First-principles data

formula & symmetry & case & theory & average volume per atom [Å³ per atom] & measured \\
\hline
Al3 Ni1 W2 & R$\bar{3}$m, No. 166 & -1.5% uniaxial strain along [0001] & HSE06 & 13 & - \\
ordered InP$_{0.25}$As$_{0.75}$ & P$\bar{4}$m2, No. 115 & - & PET-OMAD-S (machine-learned potential) & 28 & - \\
As1 Mg1 Ru1 & P4/nmm, No. 129 & - & rMS-RPBEl & 17 & - \\
C1 Ge3 & P$\bar{4}$m2, No. 115 & - & LAK & 18 & - \\
Hf3VSi4 & Pmmm & - & PBEsol & 16 & - \\
ordered Hf$_{0.5}$Zr$_{0.5}$RuSb & P$\bar{4}$m2, No. 115 & +2.4% uniaxial strain along [110] & rVV10 & 22 & - \\
Ag4 Zr1 & I4/m, No. 87 & - & HISS & 18 & - \\
Pb2 S3 Tl2 & C2/m, No. 12 & -1% biaxial strain in the (001) plane & BEEF-vdW & 31 & - \\
Ag1 Au1 In3 Sn1 & Pmm2, No. 25 & - & HSE06 & 24 & - \\
Br4 In1 K1 Rb2 & P2/m, No. 10 & - & r²SCAN0+SOC & 39 & - \\
Br2 Cl3 Cs2 I1 Th1 & Fmm2, No. 42 & - & r²SCAN+D3(BJ) & 39 & - \\
Cd2 La2 N1 Sb2 & I4/mmm, No. 139 & - & r²SCAN+D3(BJ) & 25 & - \\
ordered YOCl$_{0.5}$Br$_{0.5}$ & P4mm, No. 99 & - & r²SCAN & 19 & - \\
zircon (ZrSiO$_{4}$) & - & - & PET-OMAD-S (machine-learned potential) & 11 & volume = 10.94 Å³/atom (diffraction) \\
ordered ZnSiPSb$_{0.5}$As$_{0.5}$ & C2, No. 5 & - & HSE06 & 22 & - \\
Al3 Co1 Ni1 Ru1 & P4mm, No. 99 & - & PBEsol & 12 & - \\
Bi2 Se2 Te1 & Immm, No. 71 & - & r²SCAN+D3(BJ) & 33 & Bi2 Se2 Te1 (R-3m): volume = 29.43 Å³/atom (diffraction) \\
Co2 La1 Si2 & Fmmm, No. 69 & - & SevenNet-l3i5 (machine-learned potential) & 16 & Co2 La1 Si2 (I4/mmm): volume = 16.27 Å³/atom (diffraction) \\
As2 Ga3 P1 & Imm2, No. 44 & - & GFN1-xTB (tight binding) & 23 & - \\
Cd4HgS3Te2 & R3m & - & HSE06 & 29 & - \\
Pb3Cd2S3Te2 & R3m & - & HSE06 & 27 & - \\
CsNa2As & Fm-3m & - & HSE06 & 29 & - \\
Hf4 In1 Rh1 & P4/mmm, No. 123 & - & PBEsol & 20 & - \\
1T-niobium diselenide & - & - & rVV10 & 23 & NbSe2 (P-6m2): volume = 22.24 Å³/atom (diffraction) \\